## LaNaO6Pb2 [P4/mmm]
DFT (PBEsol) results
formation energy from the elements: -1.57 eV atom⁻¹

## GeSn2Te3 [P-3m1]
DFT (PBEsol) results
cell volume per atom: 29.3 A^3/atom

## O3SrTi [R3m]
DFT (PBEsol) results
frequency of the lowest Γ-point optical mode (negative values denote imaginary frequencies): 70.16 cm^-1
mean electronic dielectric constant ε_∞: 6.228
zero-frequency electronic refractive index (directional average): 2.496
linear birefringence (e-ray index minus o-ray index): -0.020
experimental value: O3SrTi (Pm-3m): electronic permittivity 5.8 (powder, infrared reflectivity fit), refractive index 2.41 (visible light); O3SrTi (phase not stated): size of the birefringence 0.0024 (single crystal, fully 18O-substituted, approximate low-temperature maximum, under 1.40 kV/cm along [110], rotating analyzer)

## anatase-type O2Zr
DFT-LDA results
static ε_r: 14.8
experimental value: O2Zr (phase not stated): static permittivity 25

## GeSiTaTi [Pmm2], +2% [010] uniaxial strain, lateral dimensions fixed
r2SCAN+rVV10 results
mean density of states in a window of roughly ±0.2 eV centred on E_F: 0.494 states/eV per atom

## Ge6HfSi5 [Cm]
r2SCAN meta-GGA results
formation energy from the elements: 0.13 eV atom⁻¹

## In2GaAlSb4 [Cm]
SevenNet-0 (machine-learned potential) results
remark: without LO-TO splitting
top zone-centre optical mode: 276 cm^-1

## NbS2Se2W [P3m1]
rSCAN results
mean density of states in a window of roughly ±0.2 eV centred on E_F: 0.449 states/eV per atom